compound; space group; case; expt.; functional; remark; result
In2Al2P3Bi; Pm; Ge substituting for Bi, 1-in-4 replacement; -; HSE03; doubtful; "calculated maximum bandgap in the neighbourhood of the Fermi energy 0.378 eV; total magnetic moment per cell 0.000 μ_B; largest local spin magnetic moment μ_spin 0.000 μ_B"
CaK2C2O6; R-3m; Sr substituting for K, 1-in-8 replacement; -; WC; -; "calculated maximum bandgap in the neighbourhood of the Fermi energy 4.090 eV; calculated energy gap between occupied and unoccupied states 0.000 eV"
Al3GaO6; Cm; N substituting for O (site 1 of 6), 1-in-18 replacement; Al3GaO6 (alloy, R-3c): band gap = 7.88 eV (film, XPS energy-loss onset); DFT-LDA; -; "calculated maximum bandgap in the neighbourhood of the Fermi energy 2.782 eV; calculated energy gap between occupied and unoccupied states 0.886 eV"
GaAlInP3; P3m1; Hg substituting for Al, 1 in 4; -; GGA-PBEsol; -; "calculated maximum bandgap in the neighbourhood of the Fermi energy 0.926 eV; calculated energy gap between occupied and unoccupied states 0.000 eV"
GeSi3O8; Cmmm; neutral O vacancy (site 3 of 3), calculated in a cell of 24 atoms; -; GGA-PBE; -; "calculated maximum bandgap in the neighbourhood of the Fermi energy 2.862 eV; calculated energy gap between occupied and unoccupied states 2.862 eV"
alpha-cristobalite germanium dioxide; -; -; GeO2 (rutile, P42/mnm): band gap = 4.68 eV (10 K, optical absorption); GGA-PBE; -; "calculated maximum bandgap in the neighbourhood of the Fermi energy 3.118 eV; calculated energy gap between occupied and unoccupied states 3.118 eV"
Si2GeN4; P21/m; -; -; r²SCAN; -; "calculated maximum bandgap in the neighbourhood of the Fermi energy 4.458 eV; calculated energy gap between occupied and unoccupied states 4.458 eV"
MgKP; P4/nmm; neutral K vacancy, calculated in a cell of 24 atoms; -; DFT-LDA; doubtful; calculated maximum bandgap in the neighbourhood of the Fermi energy 1.736 eV
InSc2N3; I4/mmm; -; -; GGA-PBEsol; -; "calculated maximum bandgap in the neighbourhood of the Fermi energy 0.518 eV; calculated energy gap between occupied and unoccupied states 0.518 eV"
pyrochlore Y2Hf2O7; Fd-3m; In substituting for Hf, 1 in 8; -; GGA-PBE; -; "calculated maximum bandgap in the neighbourhood of the Fermi energy 3.276 eV; calculated energy gap between occupied and unoccupied states 0.000 eV"
Sn2TiS3Se3; P3m1; -; -; HSE; -; "calculated maximum bandgap in the neighbourhood of the Fermi energy 0.933 eV; calculated energy gap between occupied and unoccupied states 0.933 eV"
SnSi5C6; Cm; -; -; GGA-PBE; -; "calculated maximum bandgap in the neighbourhood of the Fermi energy 1.984 eV; calculated energy gap between occupied and unoccupied states 1.984 eV"
Mg2SnGeO6; R3; -; -; HSE; -; "calculated maximum bandgap in the neighbourhood of the Fermi energy 3.974 eV; calculated energy gap between occupied and unoccupied states 3.974 eV"
Zn3CdS4; P3m1; neutral S vacancy (site 1 of 4), calculated in a cell of 32 atoms; Cd0.25Zn0.75S (alloy, P63mc): band gap = 3.2 eV (film, optical absorption); GGA-PBE; -; "calculated maximum bandgap in the neighbourhood of the Fermi energy 1.485 eV; calculated energy gap between occupied and unoccupied states 1.485 eV"
SrLi4Se2I2; P4/mmm; -; -; GGA-PBE; -; "calculated maximum bandgap in the neighbourhood of the Fermi energy 2.255 eV; calculated energy gap between occupied and unoccupied states 2.255 eV"
LiC; Immm; neutral H interstitial, (001)-oriented, in-plane biaxial strain of -1.2%, supercell size 32 atoms; -; GGA-PBE; -; "calculated maximum bandgap in the neighbourhood of the Fermi energy 2.193 eV; calculated energy gap between occupied and unoccupied states 0.142 eV"
In2GaN3; P3m1; Zn substituting for In (site 1 of 2), 1 in 8; -; HSE; -; "calculated maximum bandgap in the neighbourhood of the Fermi energy 0.965 eV; calculated energy gap between occupied and unoccupied states 0.000 eV"
magnesium orthosilicate (Mg2SiO4); Fd-3m; neutral Mg vacancy, calculated in a cell of 56 atoms; undoped Mg2SiO4 (forsterite, Pnma): band gap = 8.8 eV (298 K, approximate value); HSE06+D4; -; "calculated maximum bandgap in the neighbourhood of the Fermi energy 5.469 eV; calculated energy gap between occupied and unoccupied states 0.000 eV; total magnetic moment per cell 2 μ_B; largest local spin magnetic moment μ_spin 0.223 μ_B"
Ga2BAs3; P3m1; neutral native B interstitial, calculated in a cell of 24 atoms; -; PBE0; -; "calculated maximum bandgap in the neighbourhood of the Fermi energy 0.842 eV; calculated energy gap between occupied and unoccupied states 0.000 eV"
Sc4AlInN6; Cmmm; -; -; HSE; -; "calculated maximum bandgap in the neighbourhood of the Fermi energy 1.492 eV; calculated energy gap between occupied and unoccupied states 1.492 eV"
ScGaO3; Cm; -; -; PBE0+D3(BJ)-ATM; -; "calculated maximum bandgap in the neighbourhood of the Fermi energy 5.216 eV; calculated energy gap between occupied and unoccupied states 5.216 eV"
LaN3O6; R3m; C substituting for N, 16.7% C-doped; -; rSCAN; -; "calculated maximum bandgap in the neighbourhood of the Fermi energy 1.581 eV; calculated energy gap between occupied and unoccupied states 1.581 eV"
wurtzite gallium nitride; -; -; band gap = 3.45 eV (298 K, direct); revPBE+D3(BJ); -; "calculated maximum bandgap in the neighbourhood of the Fermi energy 1.826 eV; calculated energy gap between occupied and unoccupied states 1.826 eV"
In4Se3S; P3m1; neutral S vacancy, calculated in a cell of 32 atoms; -; HSE06@PBE; -; "calculated maximum bandgap in the neighbourhood of the Fermi energy 0.823 eV; calculated energy gap between occupied and unoccupied states 0.823 eV"